DFT results

ilmenite-type ZnSnO3, -1% [0001] uniaxial strain; DFT-PBEsol; calculated min. direct gap: 1.530 eV; vs observed: unstrained ZnSnO3 (R-3): optical gap 3.7 eV (at an unstated temperature, by optical absorption)
MoGeO4 [I4_1md, no. 109]; DFT-PBEsol; net magnetic moment μ: 0.27 μ_B/atom
UPt2Sn [P6_3/mmc, no. 194], (0001)-plane biaxial strain: +2.4%; DFT (r2SCAN) (remark: doubtful: the cell isn't fully relaxed); net magnetic moment μ: 0.51 μ_B/atom
BaPdGa [P21/c]; r²SCAN+SOC; near-Fermi-level density of states (DOS, window half-width ≈ 0.4 eV): 0.595 states/eV per atom
PdCo2PtGe2 [Amm2], at 3 GPa; MACE-MPA-0 (machine-learned potential); mean atomic volume: 13.6 Å3/atom
Ni10AlGaAs2 [I4/mmm]; SevenNet-l3i5 (machine-learned potential); enthalpy of formation: -0.32 eV per atom
anti-rutile Ti2N, (110)-plane biaxial strain: +1.2%; DFT-PBEsol; near-Fermi-level density of states (DOS, window half-width ≈ 0.2 eV): 0.490 states/eV per atom; energy relative to the unstrained structure: 5.082 meV per atom; average in-plane stress (tensile positive): 5.661 GPa
Lu2VNiO6 [R-3, no. 148], at the lattice parameters of La2VNiO6; DFT (r2SCAN); average nearest-neighbor distance: 2.025 angstrom; average of the 3 shortest interatomic distances from the Lu site: 2.213 angstrom